Calculated properties

At the GGA-PBEsol level, TiSi3C4 (#156) (-0.8% biaxial strain in the (0001) plane) shows a mean atomic volume of 10.8 Å³ per atom. At the SCAN level, Sc6NiTe2 (#189) (remark: doubtful: it includes the strain energy of another functional's geometry) shows a formation enthalpy of -0.75 eV/atom. According to rVV10, Ge2SSe (Pmn21) has a reciprocal of the direction-averaged inverse hole effective mass of 0.392 m0, a Voigt–Reuss–Hill shear modulus of 17.09 GPa, a Young's modulus E in the Hill approximation of 42.94 GPa and a Poisson's ratio (Hill) of 0.257. According to revTPSS, LaBiAl2O6 (#125) (remark: doubtful: it includes the strain energy of another functional's geometry) has a formation enthalpy of -2.78 eV/atom. At the SevenNet-l3i5 (machine-learned potential) level, Li2TaNbO6 (#148) (remark: without LO-TO splitting) shows a maximum zone-center phonon frequency (no LO-TO splitting) of 863 cm-1. At the GGA-PBEsol level, InGaSbAs (#160) shows a formation enthalpy of -0.08 eV/atom. At the GGA-PBE level, Y2InGaO6 (#187) shows a lattice parameter a of 3.629 Å, a lattice parameter c of 11.97 Å, a density of 5.575 g/cm^3, an average nearest-neighbor distance of 2.083 Å, a shortest O nearest-neighbour distance of 1.879 Å and a longest O bond length in the first coordination shell of 2.322 Å. According to revPBE, VNbMo2 (P2/m) has an electronic density of states near the Fermi level (within about 0.2 eV) of 0.788 states/eV per atom and a mean magnitude of the group velocity on the Fermi surface of 4.921 10⁵ m/s. At the GGA-PBE level, ScInSi2O7 (C2) (remark: doubtful: it includes the strain energy of another functional's geometry) shows a formation enthalpy of -2.66 eV/atom. According to PBE+D3(BJ), In9Al2GaTe3Se9 (#157) (+2% biaxial strain in the (0001) plane, other dimensions held) has a strain energy of 5.994 meV per atom and a ⟨σ∥⟩ (tension positive) of 1.539 GPa. Experimentally, TiB (Pnma) has a = 6.12, b = 3.06, c = 4.56 Å (diffraction, on the paper's own axes). Experimentally, unstrained TiB (orthorhombic, Pnma) has a density of 4.56 g/cm³ (theoretical (X-ray) density). According to GGA-PBEsol, titanium monoboride (TiB) (#62) (-1% biaxial strain in the (001) plane) has a lattice parameter a of 6.000 Å, a length of lattice vector b of 3.004 Å, a lattice parameter c of 4.547 Å, a density of 4.756 g/cm^3, an average nearest-neighbor distance of 2.052 Å and a shortest Ti nearest-neighbour distance of 2.314 Å. According to PET-OMat-S (machine-learned potential), MnFeCo3Ni3 (#99) has a mean atomic volume of 11.1 Å³ per atom. According to PBE+U, K3Ni2Nb3O12 (P31m) has a net magnetic moment μ of 0.30 μB per atom. According to WC, SiGe (#187) has a theoretical lowest direct bandgap of 0.457 eV. According to LDA, In2AlAs2Sb (#156) has a mean atomic volume of 27.5 Å³ per atom. At the PBE+D3(BJ) level, SnSiSe4 (#164) (remark: doubtful: the gap is so narrow that the bands may be crossed or inverted) shows a theoretical electronic band gap of 0.12 eV. According to GGA-PBE, RbKMnF4 (#107) (+3% biaxial strain in the (100) plane) has a mean atomic volume of 18.8 Å³ per atom. In experiments on ZrTiO4 (alloy, Pbcn) at ambient pressure, the band gap is 3.65 eV (diffuse reflectance at room temperature). According to GW (G0W0@LDA), zirconium titanate (ZrTiO4) (#115) (at 6 GPa) has a theoretical lowest direct bandgap of 3.962 eV. At the GGA-PBE level, ScGa2AlO6 (#146) shows a mean atomic volume of 10.2 Å³ per atom. According to GLLB-SC, HfPtS2Se2 (P3m1) has a reciprocal of the direction-averaged inverse hole effective mass of 1.359 m0. At the GGA-PBE level, a nanosheet of antimony sulfide (Sb2S3) (+1.6% uniaxial strain along a shortest lattice vector) shows an average nearest-neighbor distance of 2.716 Å, a thickness t measured between outermost atomic centres of 6.476 Å, a shortest S nearest-neighbour distance of 2.668 Å, a longest S bond length in the first coordination shell of 2.914 Å and an in-plane lateral strain of -0.444 %. According to LDA, WMoS4 (#187) (-1% biaxial strain in the (0001) plane) (remark: without LO-TO splitting) has a maximum zone-center phonon frequency (no LO-TO splitting) of 477 cm-1. According to PBEsol+D3, KBaI3 (#62) (remark: doubtful: it includes the strain energy of another functional's geometry) has a formation enthalpy of -1.93 eV/atom. At the GGA-PBEsol level, Cd4Te3Se (P-43m) shows a formation enthalpy of -0.41 eV/atom.